rhombohedral TiSi₆C₇ (space group R3m), uniaxial [0001] strain of -0.75%; GFN1-xTB (tight binding); computed smallest direct gap: 0.850 eV
monoclinic Zr₃Ti₃C₂N₄ (space group Cm); r2SCAN; shortest distance from C to its first shell of neighbours: 2.155 Å; longest distance from C to its first shell of neighbours: 2.302 Å
trigonal SnSiC₂ (space group P3m1), 12% unlike-species pairs, P3m1 ordering; PBEsol; energy relative to the P3m1 order with 25% unlike pairs: 6.371 meV/atom
hexagonal InGaTe₂ (space group P6̄m2); PBE+D3(BJ) (remark: doubtful: the gap is so narrow that the bands may be inverted); hole mass (harmonic mean over directions): 0.080 m_e
In2Ga4As5Sb (space group P3m1), -2% uniaxial strain along [11-20]; PBEsol; energy relative to the unstrained cell: 2.963 meV/atom; uniaxial stress, positive in tension: -1.753 GPa
trigonal RhCo (space group P3̄m1); r2SCAN; volume: 12.5 Å³/atom
InGaAlN3 (space group Imm2); r²SCAN+D3(BJ); computed smallest direct gap: 1.602 eV
wurtzite gallium monoarsenide (space group P6₃mc); PET-MAD-S 1.6 (machine-learned potential); volume: 22.8 Å³/atom; vs experimental value: GaAs (F-43m): volume 22.59 Å³/atom (diffraction)
hexagonal gadolinium sesquioxide, +2.4% strain along the [0001] axis, no transverse cell relaxation; r2SCAN; largest spin moment on one atom: 6.754 μB
Fe9PtPd2 (space group Cmmm), +5.4% shear strain between [100] and [010]; LDA; density of states within about 0.4 eV of the Fermi level: 1.386 states/eV per atom; spin polarisation near the Fermi level: -16.28 %; largest spin moment on one atom: 2.520 μB
hexagonal Zr₃O (space group P6₃22); PBE; density of states within about 0.2 eV of the Fermi level: 0.715 states/eV per atom; energy relative to the R-3c structure: 5.02 meV/atom
cubic MgEr₄Co (space group F4̄3m); PBE; volume: 25.1 Å³/atom
monoclinic BiGaO₃ (space group C2/m), uniaxial [001] strain of +0.8%; PBE+D4; volume: 13.7 Å³/atom
GeSi9 (space group I-4), -2.4% biaxial strain in the (001) plane, other dimensions held; GLLB-SC; computed smallest direct gap: 1.308 eV
Ti2RuAl (space group P4/mmm); PET-OMat-S (machine-learned potential); elastic constant C44: 73.07 GPa; Poisson's ratio (Hill average): 0.357
monoclinic Ge₂Si₃ (space group C2/m), (001) biaxial strain, ε = +2%; PET-MAD-S 1.6 (machine-learned potential); energy relative to the unstrained cell: 7.994 meV/atom; mean in-plane stress, positive in tension: 2.937 GPa